Computed values

Within revTPSS, L11 PtCo [R-3m] (remark: not the ground state) is found to have a formation energy of 0.03 eV atom⁻¹. In experiments on PtCo (P4/mmm), the formation enthalpy is -25 kJ/mol, or -0.13 eV/atom (thermochemical compilation).

Within PBE0@PBE, GeTeO4 [Cmmm] is found to have a calculated bandgap energy of 2.05 eV.

ordered Cd0.5Hg0.5S [R3m] was studied in HSE06, where its calculated bandgap energy equals 1.16 eV.

Lu2Si2O7 [C2/m] was studied in PBEsol, where its volume equals 12.6 Å³ per atom. Experimentally, Lu2Si2O7 (C2/m) has a volume of 12.51 Å³/atom (293 K, diffraction).

Within PBEsol, the scandium indium aluminum nitride ScIn4Al3N8 [Pm] (lattice fixed to that of ScGa4Al3N8) is found to have a calculated bandgap energy of 1.26 eV.

Cd4S3Se [C2/m] (-0.5% biaxial strain in the (001) plane) was studied in PET-OMAD-S (machine-learned potential), where its volume equals 20.3 Å³ per atom.

the tin zirconium lead oxide Sn2ZrPbO6 [Fm-3m] was studied in optB88-vdW (remark: doubtful: it includes the strain energy of another functional's geometry), where its formation energy equals -1.82 eV atom⁻¹.

Within PW91, BaSrTiSnO6 [Pmmm] is found to have a volume of 13.5 Å³ per atom.

the hafnium niobium oxide HfNbO4 [P-4m2] ((001) in-plane biaxial strain of -1%) was studied in rev-vdW-DF2 (remark: doubtful: the average over energy may be far from the value at the Fermi level itself, and can even change the other way), where its electronic DOS in a window of about ±0.2 eV centered on the Fermi energy equals 0.660 states/eV per atom.

the silver lithium nitride AgLi2N [P4/mmm] was studied in PET-OMat-S (machine-learned potential), where its bulk modulus equals 48 GPa.

Within rev-vdW-DF2, hexagonal GeSb4Te7 [P-3m1] ((0001) in-plane biaxial strain of +0.5%) is found to have a unit-cell parameter a of 4.326 Å, a unit-cell parameter c of 23.52 Å, a ρ_calc of 6.328 g/cm³, an avg. NN distance rNN of 3.038 Å, a shortest Ge–X distance (X in the first shell) of 3.010 Å and a longest Ge bond length in the first coordination shell of 3.010 Å. Measurements on unstrained GeSb4Te7 (hexagonal, P-3m1) find a = 4.21, c = 23.65 Å. Measurements on unstrained GeSb4Te7 (trigonal, P-3m1) find a density of 6.503 g/cm³ (calculated from lattice parameters).

Within LDA, monoclinic LaTaO4 (uniaxial [010] strain of +0.5%) is found to have an orientationally averaged effective hole mass (harmonic average) of 1.800 mₑ, a strain energy per atom of 0.184 meV per atom and a uniaxial stress (tension positive) of 1.016 GPa.

Ge3Si13 [Cm] was studied in PBE, where its unit-cell parameter a equals 12.95 Å, its b equals 3.909 Å, its unit-cell parameter c equals 13.53 Å, its ρ_calc equals 2.870 g/cm³, its avg. NN distance rNN equals 2.377 Å and its interaxial angle β in the conventional cell equals 100.0 °.

the strontium zirconium oxide SrZrO3 [P4mm] was studied in r2SCAN+rVV10 (remark: doubtful: it includes the strain energy of another functional's geometry), where its energy difference ΔE with respect to the Amm2 phase equals -0.09 meV per atom.

the palladium nickel silicide PdNiSi2 [Pmm2] (-2.25% [001] uniaxial strain, lateral dimensions fixed) was studied in r2SCAN, where its calculated bandgap energy equals 0.00 eV.

AuBiH4 [Cmmm] (at 1 GPa) was studied in optB88-vdW, where its calculated bandgap energy equals 0.00 eV.